orthorhombic Fe1 K1 O6 Ti2 (Immm) | DFT-r2SCAN | volume: 13.4 Å³ per atom
SrCaFe2O4 (P4/mmm) | r2SCAN+U+rVV10 | volume: 13.0 Å³ per atom
Co2(PO4)(OH) (Pnnm) | r2SCAN+U | volume: 11.2 Å³ per atom
LaCuCdAs2 (P3m1) | DFT-HSE06 | volume: 23.3 Å³ per atom
Li2TiSiO5 (P-1) | DFT-r2SCAN | volume: 9.9 Å³ per atom
triclinic Li2 O4 Rb2 Sn1 (P-1) | DFT-HSE06 | volume: 16.6 Å³ per atom
Sc2Pd2Pb (P4/mbm) | DFT-r2SCAN | volume: 19.5 Å³ per atom
monoclinic K3 O8 P2 Sm1 (P21/m) | r2SCAN0 | volume: 14.0 Å³ per atom
rhombohedral dibarium nitride (R-3m) | vdW-DF3-opt2 | volume: 33.6 Å³ per atom
triclinic cobaltous oxide (P1) | r2SCAN+U | volume: 9.7 Å³ per atom [observed: CoO (Fm-3m): volume = 9.65 Å³/atom (diffraction)]
cubic scandium monoarsenide (F-43m) | DFT-HSE06 | volume: 28.4 Å³ per atom [observed: ScAs (Fm-3m): volume = 20.39 Å³/atom (diffraction)]
cubic Ba2 O6 Ta1 Tl1 (Fm-3m) | DFT-r2SCAN | volume: 15.0 Å³ per atom
monoclinic Fe1 Na2 O3 (C2/c) | r2SCAN+U | volume: 12.9 Å³ per atom
cubic ordered Rh4Hg1.5Zn1.5Sn (Pm-3m) | DFT-r2SCAN | volume: 15.5 Å³ per atom
LiNiO2 (C2) | r2SCAN+U | volume: 8.4 Å³ per atom
orthorhombic Pb1 Th1 (Amm2) | DFT-r2SCAN | volume: 31.0 Å³ per atom [observed: Pb1 Th1 (I41/amd): volume = 29.15 Å³/atom (diffraction)]